First-principles data

(100)-oriented Sr₂CuFeO₃S surface (P4/nmm), 9.6 Å film
functional: DFT-PBEsol
remark: doubtful: a reported test of magnetic order or of stability may not show what is said of it
theoretical band gap: 0.00 eV

HfS₃ (P2₁/m)
functional: r²SCAN+D3(BJ)
a-axis length: 5.087 Å
b: 3.584 Å
lattice constant c: 8.949 Å
D_calc: 5.636 g/cm^3
average nearest-neighbor distance: 2.321 Å
∠(a, c) of the conventional cell: 97.32 deg
experimental value: a = 5.114, b = 3.608, c = 8.974 Å (monoclinic ZrSe3-type, powder XRD, on the paper's own axes), density 5.7 g/cm³

(110)-oriented Cs₂TlMnCl₆ surface (Fm-3m), 7.5 Å film
functional: DFT-PBEsol
magnetic moment per atom: 0.40 μB/atom

CaCu3Ir4O12 (Im-3), Fe substituting for Cu, 1 in 6
functional: DFT-r2SCAN
a-axis length: 7.462 Å
average distance from the dopant site to its 4 nearest neighbors: 1.887 Å
ΔV/V (per-atom volumes): 0.673 %

SrPdIn (P31m), neutral In vacancy, 27-atom cell
functional: DFT-r2SCAN
electronic density of states near the Fermi level (within about 0.4 eV): 0.508 states/eV per atom

Y₄AsTe₃ (Cmmm), neutral Nᵢ, 32-atom cell
functional: DFT-HSE06
electronic density of states near the Fermi level (within about 0.4 eV): 0.324 states/eV per atom

TiN₃Cl₃ (P-1), S(Cl) (site 2 of 3), 1 in 12
functional: r²SCAN+D3(BJ)
net spin magnetization integrated over the cell: 1 μ_B
max. atomic spin moment ms: 0.603 μ_B

Zr₂VMnGe₂ (P-4m2), Fe(Mn), 1 in 4
functional: PBEsol+DMFT
remark: doubtful: the result may owe much to the strain of another method's geometry
long-time d-shell moment in the paramagnet (maximum over sites): 2.097 μ_B
maximum instantaneous local moment of a d shell: 2.753 μ_B

Sr₃In₇Ga₄ (P-1), neutral Sr(In) (5-fold site), 28-atom cell, from the pure elements
functional: optB88-vdW
remark: doubtful: it includes the strain energy of another functional's geometry
defect formation enthalpy ΔHf: 0.57 eV

La2Pd3NiGa2 (P3m1), Hf substituting for La (14-fold site), 1 in 8
functional: DFT-PBEsol
electronic density of states near the Fermi level (within about 0.4 eV): 0.573 states/eV per atom

(10-10)-oriented Mg₄Au₃As surface (R-3m), 6.7 Å film
functional: MS-B86bl
work function: 3.85 eV

(100)-oriented Nb₃Rh₇ surface (C2/m), 13.7 Å film
functional: HSE12s
remark: doubtful: it includes the strain energy of another functional's geometry
surface energy σ: 2.56 J/m2

spinel CuCo₂O₄, neutral Fᵢ, 28-atom cell
functional: HSE12s
net spin magnetization integrated over the cell: 5 μ_B
max. atomic spin moment ms: 1.138 μ_B

Pt₄Pd₅In₄ (P-1), Pb(In) (site 2 of 2), 1 in 8
functional: r²SCAN+rVV10
electronic density of states near the Fermi level (within about 0.4 eV): 0.419 states/eV per atom

MoAlSb, (100) film, about 9 Å thick
functional: DFT-r2SCAN
electronic density of states near the Fermi level (within about 0.2 eV): 0.747 states/eV per atom

CsSnTe₂S (P-1), K(Cs), 25% K
functional: sX-LDA
theoretical largest energy gap near the Fermi level: 1.110 eV
theoretical electronic gap between occupied and empty levels: 1.110 eV

Y2CuAl3 (P3m1)
functional: r²SCAN+D3(BJ)-ATM
electronic density of states near the Fermi level (within about 0.2 eV): 0.394 states/eV per atom

Mg6Si2N (Fm-3m)
functional: DFT-r2SCAN
electronic density of states near the Fermi level (within about 0.4 eV): 0.343 states/eV per atom

(001)-oriented Co₂Ge surface (P4/nmm), 11.7 Å film
functional: DFT-PBEsol
electronic density of states near the Fermi level (within about 0.2 eV): 1.092 states/eV per atom
spin polarization ratio near the Fermi energy: -65.89 %
max. atomic spin moment ms: 1.233 μ_B

CaIn6Ga (P4/mmm), neutral B interstitial, 32-atom cell
functional: DFT-PBEsol
electronic density of states near the Fermi level (within about 0.4 eV): 0.442 states/eV per atom

TiW₂Mn (F-43m)
functional: PBEsol+DMFT
theoretical band gap: 0.00 eV

(100)-oriented Pt₄Pd₄Zn surface (I4/mmm), 8.2 Å film
functional: vdW-DF2
work function: 5.43 eV

FeIr3Ag2Rh10 (Pmm2), close pair
functional: DFT-HSE06
remark: doubtful: it includes the strain energy of another functional's geometry
pair interaction energy (negative = attractive): -0.145 eV

CuBiO2 (P-1), Zn substituting for Cu (site 2 of 2), 1 in 6
functional: AM05
remark: doubtful: it includes the strain energy of another functional's geometry
energy of substitution: 0.07 eV

HfTe₄ (P4/mcc)
functional: DFT-PBEsol
stiffness matrix element C33: 54.79 GPa
stiffness matrix element C44: 17.61 GPa
Hill-averaged Poisson ratio: 0.176
speed of sound (longitudinal, polycrystalline): 2.868 km/s
shear sound speed (polycrystalline): 1.798 km/s
θD^el: 189.8 K

IrNi3Ge2 (Pmc21), neutral Ni vacancy (4-fold site), 24-atom cell
functional: DFT-HSE06
electronic density of states near the Fermi level (within about 0.4 eV): 0.256 states/eV per atom

Cs2IrPdO6 (P-3m1), neutral Cs vacancy, 30-atom cell, from the pure elements
functional: DFT-PBEsol
remark: not the ground state
defect formation enthalpy ΔHf: 4.27 eV

Co₂PtNi₃Al₆, (100) slab, about 12 Å thick ({102} on the underlying tetragonal axes), with Ir for the outermost Co
functional: DFT-PBEsol
magnetic moment per atom: 0.04 μB/atom

spinel Ni₂GeO₄, Sn(Ni), 25% Sn
functional: DFT-PBEsol
remark: doubtful: the moment doesn't fit the electron count, so bands are partly filled on this k-mesh
net spin magnetization integrated over the cell: 4.461 μ_B
max. atomic spin moment ms: 1.325 μ_B

Ti₂SnPtSe₈ (C2/m), 2D form, 2 layers
functional: HSE06+D3
cleavage energy: 0.26 J/m2

ordered Sn₀.₀₆₂₅Ge₀.₈₇₅Si₀.₀₆₂₅ (P3m1), neutral Va(Ge) (site 3 of 14), 64-atom cell
functional: GFN1-xTB (tight binding)
theoretical electronic gap between occupied and empty levels: 0.000 eV

(110)-oriented V₄MoIr₅ surface (P4/mmm), 7.7 Å film
functional: DFT (LDA)
work function: 4.62 eV